Task: estimate the PBEsol+SOC result for HfFe5 (No. 65).
Answer: magnetic moment 1.69 μB/atom

Q: What does PBEsol give for TlCu3O2 (No. 3) (at 20 GPa)?
A: The calculated energy gap is 0.00 eV.

Task: estimate the SevenNet-l3i5+D3(BJ) (machine-learned potential) result for Sr2CdO3 (No. 139).
Answer: C44 48.45 GPa, νH 0.252, longitudinal sound velocity vl (polycrystalline) 5.236 km s⁻¹, aggregate shear-wave velocity VS 3.013 km s⁻¹ and elastic Debye temperature θD 395.9 K

Q: What does HSE12s give for AlBNP (No. 26) (under biaxial strain of +2% in the (001) plane)?
A: The calculated energy gap is 1.36 eV.

Task: estimate the optB88-vdW result for BaSrMgAs2 (No. 36) (remark: doubtful: it includes the strain energy of another functional's geometry).
Answer: formation energy -1.18 eV/atom

Task: estimate the mBJ result for GaAl3N4 (P3m1) (-0.75% uniaxial strain along [0001]).
Answer: calculated min. direct gap 4.479 eV
As measured, GaAl3N4 (alloy, P63mc) has a band gap of 5.2 eV (film, doped, 295 K, photoluminescence).

Q: What does HSE06 give for Zn2SnGeN4 (No. 7)?
A: The formation energy is -0.11 eV/atom.

Q: What does PBEsol give for FeSi-type RuSi (under biaxial strain of -1% in the (111) plane)?
A: The strain energy per atom is 3.926 meV/atom and the mean in-plane normal stress in the tension-positive convention is -4.891 GPa.

Task: estimate the r2SCAN0 result for KAg2VO4 (No. 121).
Answer: calculated min. direct gap 3.812 eV

Task: estimate the WC result for NbTiC2 (P4/mmm).
Answer: volume per atom 10.6 Å3/atom

Task: estimate the HSE06 result for Ga2C (No. 194) (remark: doubtful: it includes the strain energy of another functional's geometry).
Answer: formation energy 0.45 eV/atom

Q: What does r²SCAN give for rock-salt MgSe (Fm-3m) (+4.5% biaxial strain in the (110) plane, other dimensions held)?
A: The mean nearest-neighbour distance is 2.794 Å, the shortest center-to-vertex distance in the Mg coordination polyhedron is 2.794 Å and the distance from Mg to its farthest first-shell neighbor is 2.855 Å.

Task: estimate the GW (G0W0 from HSE06) result for KCdAs (P4/nmm).
Answer: calculated energy gap 1.01 eV

Task: estimate the HSE06 result for Ti4Al3 (No. 191).
Answer: formation energy -0.38 eV/atom

Task: estimate the PBEsol+DMFT result for CuBiO4 (I-4).
Answer: maximum long-time d-shell magnetic moment in the paramagnetic phase 0.000 μB and largest instantaneous d-electron local moment 0.822 μB

Q: What does rSCAN give for BeAg2I3Br (Cm) (remark: doubtful: it includes the strain energy of another functional's geometry)?
A: The mixing enthalpy with respect to I-42m BeAg2I4 and I-42m BeAg2Br4 is 0.686 meV/atom.